First-principles data

Q: What does r²SCAN0 give for Na2W2O7 in Cmce?
A: The calculated direct band gap is 6.68 eV.

Q: What does mTASK give for Hg$_{3}$Se$_{4}$Tl$_{2}$ in C2/c (structure relaxed with r2SCAN+rVV10)?
A: The calculated direct band gap is 2.02 eV.
In experiments on it, the optical gap is 1.57 eV (at an unstated temperature).

Task: estimate the LAK result for S$_{11}$Ta$_{2}$Tl$_{4}$ in P$\bar{1}$.
Answer: calculated direct band gap 1.97 eV

Task: estimate the r²SCAN0 result for MnO$_{3}$Y in P6$_{3}$cm (at the r2SCAN+U geometry).
Answer: calculated direct band gap 3.68 eV
As measured, it has an optical gap of 1.28 eV (hexagonal, single crystal, 298 K, absorption edge).

Q: What does r²SCAN0 give for rock-salt PbSe in Fm$\bar{3}$m?
A: The calculated direct band gap is 1.52 eV.
As measured, PbSe (Fm-3m) has a smallest direct gap of 0.29 eV (rocksalt, 300 K).

Q: What does G0W0@HSE06 give for H$_{3}$KO$_{6}$Se$_{2}$ in Pbcn (structure relaxed with r2SCAN+rVV10)?
A: The calculated direct band gap is 8.02 eV.
As measured, it has an optical gap of 4.9 eV (single crystal, 298 K, approximate value, optical absorption edge).

Task: estimate the PBE+D3 result for MoO$_{5}$V in P4/n (remark: D3 may have made this false).
Answer: calculated direct band gap 0.62 eV
When MoO5V (P4/n) is measured, the optical gap is 0.9 eV (direct allowed plot, lower of two edges, photoacoustic spectroscopy).

Q: What does revPBE give for Bi$_{4}$GeTe$_{7}$ in P$\bar{3}$m1 (remark: it relaxed far from the starting structure)?
A: The calculated direct band gap is 1.13 eV.
Experiment gives it a band gap of 0.21 eV (powder, temperature dependence of resistivity in the intrinsic region).